Computed values

Crystal  Space group  Case  lab value  Method  Computed energy gap [eV]
lithium aluminate  P4/mmm  -  -  GW (G0W0 from PBE)  6.62
boron nitride  P-6m2  -  optical gap 6.04 eV (deep-UV cryogenic micro-photoluminescence of the exciton)  PW91  4.33
GaAlSb2  Cm  (010) surface, 11.0 Å film  -  PBE  0.00
MgZnBr4  P2/m  -  -  HSE06+D3(BJ)  4.62